DFT results

formula, space group, method, result, lab value
LaBrO4C, Amm2, HSE06, calculated minimum direct band gap 3.50 eV, -
Ra2AcBiO6, I4/m, r²SCAN, calculated minimum direct band gap 2.82 eV, -
NiAc6I10, P-1, HSE06, calculated minimum direct band gap 0.48 eV, -
MnFeO(PO4), C2/c, r2SCAN+U, calculated minimum direct band gap 0.34 eV, -
PdGeS3, C2/m, HSE06, calculated minimum direct band gap 2.53 eV, -
BeMgSiC2, P3m1, HSEsol, calculated minimum direct band gap 4.03 eV; D_calc 3.04 g/cm³; energy above the convex hull of competing phases 77 meV/atom, -
PdCoRb2Cl6, Fm-3m, r2SCAN+U+rVV10, calculated minimum direct band gap 1.08 eV, -
potassium tantalate, Pm-3m, r2SCANh, calculated minimum direct band gap 4.07 eV; D_calc 7.06 g/cm³; energy above the convex hull of competing phases -86 meV/atom, "smallest direct gap 4.15 eV (295 K, spectroscopic ellipsometry), density 7.022 g/cm³ (cubic perovskite, calculated from crystal structure)"
GaMg2CuS4, Pc, HSE06, calculated minimum direct band gap 3.07 eV, -
WVRbBr6, P3, r2SCAN+U+rVV10, calculated minimum direct band gap 3.17 eV, -
potassium hexabromoplatinate(IV), R-3, HSE06, calculated minimum direct band gap 2.23 eV, -
PbSr4O5, P21/m, HSE06, calculated minimum direct band gap 3.89 eV, -
MgAl2H8, P1, HSE06, calculated minimum direct band gap 3.89 eV, -
B5PSe2S2, P3m1, HSE06, calculated minimum direct band gap 3.30 eV, -
Bi2Mn2Se5, P-3m1, HSE06, calculated minimum direct band gap 1.58 eV, -
Gd3NaN2F4, C2/m, PBE, calculated minimum direct band gap 1.94 eV, -